Computed values

At the PBE level, AuAgO in No. 67 shows a volume of 18.6 Å³ per atom.
At the rSCAN level, gamma AlTi (same cell size and shape as TiGa) shows a density of states within about 0.2 eV of the Fermi level of 0.787 states/eV per atom and a mean Fermi velocity of 4.108 10⁵ m/s.
According to LDA, Nb2S5 in I4/mmm has a density of states within about 0.2 eV of the Fermi level of 0.442 states/eV per atom.
According to PBEsol, Hf2SiN4 in Fd-3m (+1% biaxial strain in the (111) plane) has a volume of 11.5 Å³ per atom.
According to MACE-MPA-0 (machine-learned potential), Ni3Pd in No. 65 (-1.2% isotropic strain within the (100) plane) has an energy relative to the unstrained cell of 3.985 meV/atom and a mean in-plane stress, positive in tension of -4.415 GPa.
At the PET-MAD-S 1.6 (machine-learned potential) level, Mg4Hg2Se3Te3 in No. 156 shows a volume of 30.7 Å³ per atom.
According to r²SCAN+D3(BJ), SnHfS2Se2 in No. 156 (uniaxial [11-20] strain of -1.5%) has an energy relative to the unstrained cell of 2.155 meV/atom and a uniaxial stress, positive in tension of -1.909 GPa.
According to PBE, diamond cubic Si has a volume of 20.4 Å³ per atom. As measured, it has a volume of 20.02 Å³/atom (300 K, diffraction).
At the HSE06 level, ScOCl in No. 129 shows a calculated smallest direct gap of 5.978 eV.
According to PBE, a 2D sheet of MoSSe (remark: doubtful) has an electron affinity of 3.54 eV.
At the PBE+D3 level, ordered GaSe0.5S0.5 in No. 186 (uniaxial [1-100] strain of +1%) shows a volume of 24.0 Å³ per atom.
According to PBEsol, ordered Ge0.3Si0.7 in No. 160 ((010) biaxial strain, ε_∥ = +1.6%, ε_⊥ = 0) has a mean distance to the nearest neighbour of 2.400 Å, a shortest distance from Si to its first shell of neighbours of 2.380 Å and a longest distance from Si to its first shell of neighbours of 2.444 Å.
According to rev-vdW-DF2, beta-PtI2 in No. 14 (+1.5% shear deformation between [100] and [010]) has a calculated smallest direct gap of 0.923 eV.
At the LDA level, CdPbBi2 in P-4m2 (on the lattice of CdGeBi2) (remark: doubtful) shows a mean Fermi velocity of 6.783 10⁵ m/s.
At the HSE06@PBE level, HfSnO4 in Cmmm (+2.4% uniaxial strain along [100]) shows a calculated band gap of 4.01 eV.
According to AM05, PdTiGe in No. 189 (uniaxial [11-20] strain of -2%) has a density of states within about 0.2 eV of the Fermi level of 0.505 states/eV per atom.
At the SCAN level, ZrNbNi2 in Pm shows a density of states within about 0.2 eV of the Fermi level of 0.951 states/eV per atom and a mean Fermi velocity of 2.089 10⁵ m/s.
According to PBEsol, InNbC2 in P63mc (-3% biaxial strain in the (0001) plane) has a volume of 14.6 Å³ per atom.
At the PBEsol+D3(BJ) level, Ga2AlAs2P in I-4m2 (remark: doubtful) shows an electron effective mass of 0.37 electron masses.
According to LDA, a 2D sheet of ordered Zr0.5Ti0.5Se2 (biaxial in-plane strain ε = -1.6%) (remark: doubtful: it includes the strain energy of another functional's geometry) has an energy relative to the unstrained cell of -11.62 meV/atom.
According to PBEsol, HgPbSTe in No. 123 has a calculated band gap of 0.00 eV.
At the PBEsol level, ScTi3C4 in Cmmm (-1.5% biaxial strain in the (010) plane) shows a lattice constant a of 6.093 Å, a lattice constant b of 8.795 Å, a lattice constant c of 3.037 Å, a density of 4.827 g/cm³, a mean distance to the nearest neighbour of 2.139 Å and a shortest distance from Sc to its first shell of neighbours of 2.202 Å.
At the r2SCAN level, ordered Ge0.5Sn0.5 in No. 225 shows an elastic constant C44 of 12.86 GPa, a Poisson's ratio (Hill average) of 0.330, a longitudinal speed of sound in a polycrystal of 3.830 km/s, a transverse speed of sound in a polycrystal of 1.930 km/s and an elastic Debye temperature of 224.6 K.
According to HSE06, V2Ba3O7 in No. 139 (same cell size and shape as Ba3Zr2O7) has a largest spin moment on one atom of 0.800 μB.
According to PBE, L12 Ni3Pt has a volume of 12.2 Å³ per atom.
According to PET-OMat-S (machine-learned potential), NiCo3Fe4 in No. 139 (remark: without LO-TO splitting) has a highest zone-center phonon of 273 cm⁻¹.
According to vdW-DF2, Cu3GeO4 in No. 8 has a density of states within about 0.2 eV of the Fermi level of 0.525 states/eV per atom.
According to PBEsol, PtMnAs in No. 216 (ferromagnetic) has a calculated band gap of 0.00 eV.
At the PET-OMat-S (machine-learned potential) level, SnHf3 in No. 225 (remark: without LO-TO splitting) shows a highest zone-center phonon of 148 cm⁻¹.
At the LDA level, ordered Sc0.5In0.5N in No. 123 (uniaxial [110] strain of +3.6%) (remark: without LO-TO splitting) shows a highest zone-center phonon of 540 cm⁻¹.
According to r²SCAN+D3(BJ), ordered W0.5Mo0.5Se2 in No. 187 (-1% isotropic strain within the (0001) plane) has a hole mass (harmonic mean over directions) of 0.925 m_e, an energy relative to the unstrained cell of 2.907 meV/atom and a mean in-plane stress, positive in tension of -2.311 GPa.
At the PW91 level, InGaAl2S6 in R3 shows a hole mass (harmonic mean over directions) of 0.647 m_e.